| Compound | Symmetry | Case | Theory | Remark | V/N [Å^3/atom] | lab value |
|---|---|---|---|---|---|---|
| CrNiGe | P6<sub>3</sub>/mmc, no. 194 | - | r²SCAN | not the ground state; doubtful | 13 | - |
| Ta2N | P-31m | - | PET-OMat-S (machine-learned potential) | - | 13 | - |
| Sc3BN4 | P-6m2 | - | r²SCAN | - | 12 | - |
| LaAgZn2 | Fm-3m | - | PET-OMat-S (machine-learned potential) | - | 21 | - |
| HfCuSi<sub>2</sub> | P4/nmm, no. 129 | - | HISS | - | 15 | - |
| oxammite (C<sub>2</sub>H<sub>10</sub>N<sub>2</sub>O<sub>5</sub>) | - | - | HSE06+D3 | - | 8 | volume 8.27 Å³/atom (diffraction) |
| Mg<sub>2</sub>La<sub>2</sub>Sb<sub>2</sub>N | I4/mmm, no. 139 | - | r2SCAN+D3(BJ)-ATM | - | 24 | - |
| Sc<sub>2</sub>FeZn<sub>4</sub>Ge<sub>2</sub> | I4/mmm, no. 139 | (001)-layered antiferromagnetic order | PBEsol | - | 16 | - |
| PbZnS2O8 | P-3 | - | PBEsol | - | 13 | - |
| boron monosulfide | P6<sub>3</sub>mc, no. 186 | - | BEEF-vdW | - | 12 | - |
| Cr3Fe5 | Cmmm | - | revTPSS | doubtful | 11 | - |
| Sn3P2Se6 | P-3 | - | PET-MAD-S 1.6 (machine-learned potential) | - | 28 | - |
| DyZnSi | P-6m2, no. 187 | - | HSE06 | - | 20 | - |
| Sr3CaAg8 | C2 | - | PET-OMat-S (machine-learned potential) | - | 26 | - |
| C9H8BrNO2 | P-1 | at 6 GPa | r2SCAN+D4 | - | 8 | C9H8BrNO2 (P-1) at ambient pressure: volume 11.08 Å³/atom (296 K, diffraction) |
| RhCu2Al4 | Cmmm | +1% biaxial strain in the (001) plane | PET-OMat-S (machine-learned potential) | - | 15 | - |
| Ca2LaIn9 | P4/mmm | - | r²SCAN | - | 26 | - |
| AlIn<sub>3</sub>Br<sub>12</sub> | C2, no. 5 | +1.6% biaxial strain parallel to (100) | rev-vdW-DF2 | - | 31 | - |
| CoIrAgCu | Pmm2, no. 25 | - | r2SCAN+rVV10 | - | 14 | - |
| LiP<sub>3</sub>O<sub>8</sub> | C2/m, no. 12 | - | PBEsol | - | 12 | - |
| ZrPt<sub>7</sub> | I4/mmm, no. 139 | - | PBEsol | - | 16 | - |
| cuprous hexafluoroantimonate | Fm-3m, no. 225 | - | r²SCAN | - | 16 | - |
| SrCd<sub>3</sub>Al<sub>2</sub> | P6/mmm, no. 191 | - | r²SCAN | - | 23 | - |
| MnFe<sub>6</sub>Ge<sub>6</sub> | P6/mmm, no. 191 | uniaxial strain ∥ [11-20]: -2% | r²SCAN | - | 13 | - |